| compound | space group | case | method | mean atomic volume [Å3/atom] | experimental value |
|---|---|---|---|---|---|
| cubic LiRbKAs | F-43m | - | SCAN | 32.3 | - |
| TiRuRhGe | F-43m | - | vdW-DF2 | 15.4 | - |
| orthorhombic RuB₂ | - | (010) plane strained biaxially by +1% | r2SCAN meta-GGA | 9.1 | unstrained RuB2 (Pmmn): volume = 8.97 Å³/atom (diffraction) |
| orthorhombic Cs₂PbClI₂Br₃ | Fmm2 | - | DFT (PBEsol) | 37.6 | - |
| hawleyite (CdS) | - | ε_[001] = -1%, uniaxial | PET-OMAD-S (machine-learned potential) | 24.7 | unstrained CdS (F-43m): volume = 24.81 Å³/atom (diffraction) |
| monoclinic Si₂S₃O | C2 | (010) plane strained biaxially by +1% | HSE12s | 21.0 | - |
| Ba4Au2CuAgAs4 | Imm2 | - | r²SCAN+rVV10 | 26.6 | - |
| YHf2N3 | I4/mmm | - | DFT (PBEsol) | 12.2 | - |
| rhombohedral InGa₆Sb₅As₂ | R3m | - | PET-MAD-S 1.6 (machine-learned potential) | 28.0 | - |
| monoclinic Ni₄InSb | C2/m | - | DFT (PBEsol) | 13.5 | - |
| tetragonal LaYV₂O₈ | I-4m2 | - | PET-OMat-S (machine-learned potential) | 14.7 | - |
| trigonal Ga₂SeS | P3m1 | ε_[1-100] = +0.5%, uniaxial | r²SCAN+D3(BJ) | 23.1 | - |
| monoclinic CsTlK₂I₄ | P2/m | - | DFT (PBEsol) | 45.5 | - |
| tetragonal HfPt₂Ni | P4/mmm | - | AM05 | 14.7 | - |
| B2 TiCo | - | (110) plane strained biaxially by +2% | DFT (PBEsol) | 13.0 | - |
| trigonal Ca₂Zn₂O₂SeTe | P3m1 | - | r2SCAN meta-GGA | 20.0 | - |
| trigonal MgCdSSe | P3m1 | external pressure of 1 GPa | DFT (PBEsol) | 24.9 | - |
| orthorhombic CsClF₂ | Pnnm | - | DFT-LDA | 22.8 | - |
| rhombohedral InAlPAs | R3m | - | SevenNet-l3i5 (machine-learned potential) | 25.1 | - |
| cubic AlN | Fm-3m | (001) plane strained biaxially by -1.2% | AM05 | 8.1 | unstrained AlN (P63mc): volume = 10.43 Å³/atom (diffraction) |
| trigonal W₃Mo₃Al₂C₄ | P-3m1 | - | r²SCAN+SOC | 12.4 | - |
| tetragonal CsAgOsO₄ | I-4 | - | r2SCAN meta-GGA | 22.9 | - |
| SiF3 | Fm-3m | - | WC | 14.6 | - |
| Ca4SnP | P4/mmm | - | r2SCAN meta-GGA | 30.9 | - |